Computed values

r2SCAN predicts that Mn3CaN3 (P21/m) has a V/N of 11.6 Å³/atom.
r²SCAN+rVV10 predicts that GaBeCsI4 (P21/m) has a V/N of 37.6 Å³/atom.
r2SCAN gives AlPdHf2 (P4/nmm) a V/N of 18.4 Å³/atom.
r2SCAN gives AgLaPF (P4/nmm) a V/N of 18.3 Å³/atom.
r²SCAN+rVV10 predicts that C9H9NO2S (P-1) has a V/N of 9.8 Å³/atom. In the lab, it shows a volume of 10.60 Å³/atom (296 K, diffraction).
r2SCAN gives IrCo3Hf4 (R-3m) a V/N of 16.4 Å³/atom.
r2SCAN gives GaInIr2Fe2Ti2 (P-4m2) a V/N of 14.6 Å³/atom.
r2SCAN predicts that Sn3Ga3Nb10 (Fmm2) has a V/N of 18.0 Å³/atom.
r2SCAN gives Sn2Zn2La (I4/mmm) a V/N of 23.9 Å³/atom.
r2SCAN predicts that Ir2Mg2Sc (Cmmm) has a V/N of 17.9 Å³/atom.
r²SCAN+rVV10 predicts that C16H26O2S2 (P-1) has a V/N of 8.6 Å³/atom. In the lab, it shows a volume of 9.39 Å³/atom (293 K, diffraction).
r²SCAN+rVV10 gives IrTlCs2Cl6 (Fm-3m) a V/N of 29.8 Å³/atom.
r²SCAN+rVV10 predicts that Ti3Ba2S8 (C2/m) has a V/N of 24.6 Å³/atom.
r2SCAN gives SnGaPt4Sc2 (Amm2) a V/N of 17.6 Å³/atom.
r²SCAN+rVV10 predicts that C11H7Cl2NS (P21) has a V/N of 11.6 Å³/atom. In the lab, it shows a volume of 12.53 Å³/atom (294 K, diffraction).
r²SCAN+U gives Cu2BiO4 (Fddd) a V/N of 11.9 Å³/atom.